DFT results

Within PET-MAD-S 1.6+D3(BJ) (machine-learned potential), H (P6₃/mmc) is found to have an atomic volume of 13.2 Å³/atom.

Within revPBE, AlCoGeRu (P4mm) is found to have a magnetization M of 0.09 Bohr magnetons per atom.

Al₂CoRh (P4/mmm) (-0.75% strain applied along the [100] axis) was studied in MACE-MPA-0 (machine-learned potential) (remark: without LO-TO splitting), where its maximum zone-center phonon frequency (no LO-TO splitting) equals 358 cm^-1.

Au₂CdO₄Sn (P4mm) was studied in rVV10, where its DOS within ~0.2 eV of EF equals 0.247 states/eV per atom.

Within r2SCAN meta-GGA, C₃NbSi₂ (P3m1) ((112̄0) in-plane biaxial strain of -2.4%) is found to have a DOS within ~0.4 eV of EF of 0.265 states/eV per atom, a total energy per atom referenced to zero strain of 19.85 meV per atom and a half-trace of the in-plane stress tensor (compression negative) of -11.50 GPa.

Within DFT (PBEsol), B2 RuTi (Pm3̄m) is found to have an atomic volume of 14.1 Å³/atom. Experiment gives it a volume of 14.42 Å³/atom (diffraction).

Within DFT (PBE), GaN₆Sc₅ (Cm) is found to have a density ρ of 3.947 g cm⁻³, an average distance from each atom to its closest neighbor of 2.089 angstrom, a unit-cell edge length a of 11.16 angstrom, a lattice parameter b of 3.633 angstrom, a c of 7.858 angstrom and a β angle of the conventional unit cell of 90.39 degrees.

Within DFT (PBEsol), a 2D sheet of CdI₂ is found to have an ionisation energy of 6.30 eV.

SiSn (P3̄m1) was studied in DFT-LDA, where its calculated energy gap equals 0.00 eV.

ZnSiO3 (R3c) was studied in PET-OMat-S (machine-learned potential), where its lowest zone-centre optic mode frequency (negative when imaginary) equals 105.0 cm^-1.

Within r2SCAN meta-GGA, MoO₈V₃ (Cm) (pressurized to 12 GPa) is found to have a unit-cell edge length a of 12.15 angstrom, a lattice parameter b of 3.653 angstrom, a c of 6.243 angstrom, a density ρ of 4.831 g cm⁻³, an average distance from each atom to its closest neighbor of 1.788 angstrom and a shortest center-to-vertex distance in the Mo coordination polyhedron of 1.895 angstrom.

Within DFT (PBEsol), Ba2Sb (I4/mmm) is found to have a DOS within ~0.2 eV of EF of 0.613 states/eV per atom.

IrNiSi (F4̄3m) was studied in DFT-LDA, where its total DOS at the Fermi energy equals 0.717 states/eV per atom and its mean Fermi speed equals 4.031 10⁵ m/s.

AgCZr₂ (P6₃/mmc) ((0001) in-plane biaxial strain of +1%) was studied in DFT (PBEsol), where its DOS within ~0.2 eV of EF equals 0.876 states/eV per atom, its total energy per atom referenced to zero strain equals 2.877 meV per atom and its half-trace of the in-plane stress tensor (compression negative) equals 2.469 GPa.

Within rVV10, 2H-S₂W ((0001) in-plane biaxial strain of -1.5%) is found to have an atomic volume of 18.2 Å³/atom. Measurements on unstrained S2W (P63/mmc) find a volume of 17.68 Å³/atom (diffraction).

Within DFT (PBE), As₂BaGe (P3m1) (remark: doubtful: it includes the strain energy of another functional's geometry) is found to have an E_f of -0.13 eV per atom.

Within r2SCAN meta-GGA, NbO₁₀Ta₂V (Pm) ((100) in-plane biaxial strain of +2%) is found to have a unit-cell edge length a of 3.878 angstrom, a lattice parameter b of 3.856 angstrom, a c of 12.95 angstrom, a density ρ of 5.707 g cm⁻³, an average distance from each atom to its closest neighbor of 1.858 angstrom and a shortest center-to-vertex distance in the V coordination polyhedron of 1.607 angstrom.

Al2O3 (R3m) (+1.5% uniaxial strain along [11-20], other dimensions held) was studied in DFT (PBE) (remark: doubtful), where its total energy per atom referenced to zero strain equals 2.137 meV per atom.

Within r2SCAN meta-GGA, CoMnO₅Sr₂ (Ima2) is found to have a magnetization M of 0.00 Bohr magnetons per atom.

Within mBJ, BaMnO3 (R3m) (+4.5% biaxial strain in the (0001) plane) is found to have a maximum atom-resolved spin moment of 2.548 Bohr magnetons. When unstrained BaMnO3 (hexagonal, P63/mmc) is measured, the ordered moment is 3 μB (for Mn, 1.8 K).

Within DFT (PBEsol), Sn2SSe (Pmmn) is found to have a lowest zone-centre optic mode frequency (negative when imaginary) of -55.96 cm^-1.

Within GW (G₀W₀@PBE), HfO₄Zr (P4̄m2) ((001) in-plane biaxial strain of -1.5%) is found to have a calculated energy gap of 6.00 eV.

Within DFT (PBEsol), CMn₆SeZn₂ (P4/mmm) (remark: doubtful) is found to have an E_f of 0.46 eV per atom.

AlAu₃LaSi (P2/m) was studied in RPBE, where its DOS within ~0.2 eV of EF equals 0.378 states/eV per atom.

BiTe (F4̄3m) was studied in DFT-LDA (remark: doubtful: it includes the strain energy of another functional's geometry), where its total-energy difference E − E_P3̄m1 equals 524.6 meV per atom.

CuAu-ordered InGaSb2 (P-4m2) (+3.6% shear strain between [110] and [001]) was studied in DFT (PBE) (remark: without LO-TO splitting), where its maximum zone-center phonon frequency (no LO-TO splitting) equals 196 cm^-1.

rutile (O₂Ti) ((001) in-plane biaxial strain of -3%) was studied in DFT (PBE) (remark: without LO-TO splitting), where its maximum zone-center phonon frequency (no LO-TO splitting) equals 821 cm^-1. Measurements on unstrained O2Ti (rutile, P42/mnm) find a highest zone-centre phonon of 826 cm⁻¹ (single crystal, B2g mode).

AlC₃Nb₄ MAX phase ((112̄0) in-plane biaxial strain of -2.25%, no out-of-plane cell relaxation) was studied in PET-OMAD-S (machine-learned potential), where its total energy per atom referenced to zero strain equals 19.82 meV per atom and its half-trace of the in-plane stress tensor (compression negative) equals -11.73 GPa.

CoO₂Zn (P3m1) ((0001) in-plane biaxial strain of +2.4%) was studied in PET-OMat-S (machine-learned potential), where its total energy per atom referenced to zero strain equals 8.691 meV per atom and its half-trace of the in-plane stress tensor (compression negative) equals 4.376 GPa.

Within PBE+U, CoF₇HfRb (Cmcm) is found to have a unit-cell edge length a of 6.558 angstrom, a lattice parameter b of 10.95 angstrom and a c of 8.277 angstrom.

Within LDA (VWN), Fe (I4/mmm) is found to have a DOS within ~0.4 eV of EF of 1.390 states/eV per atom and a maximum atom-resolved spin moment of 1.429 Bohr magnetons. In experiments on Fe (γ, Fm-3m), the ordered moment is 0.7 μB (for Fe, neutron diffraction).

AgInLi₂ (F4̄3m) was studied in DFT-LDA, where its DOS within ~0.2 eV of EF equals 0.308 states/eV per atom, its mean Fermi speed equals 10.56 10⁵ m/s, its Hill shear modulus equals 23.48 GPa, its Young's modulus (Voigt–Reuss–Hill average) equals 62.18 GPa, its C11 equals 70.20 GPa and its C12 equals 53.15 GPa.